First-principles data

double perovskite MnNiLu2O6
functional: GGA-PBE
largest atomic magnetic moment: 2.40 Bohr magnetons
μ_0M: 0.00 T
ferromagnetic stabilization energy relative to the lowest competing magnetic order: -19 meV per magnetic atom
experiment: saturation moment per atom = 0.52 μB (2.5 K, magnetometry)

Sc2FeB2 (scandium iron boride) (space group P4/nmm)
functional: r²SCAN
remark: the magnetic order is undecided
magnetic moment per atom: 0.21 μB per atom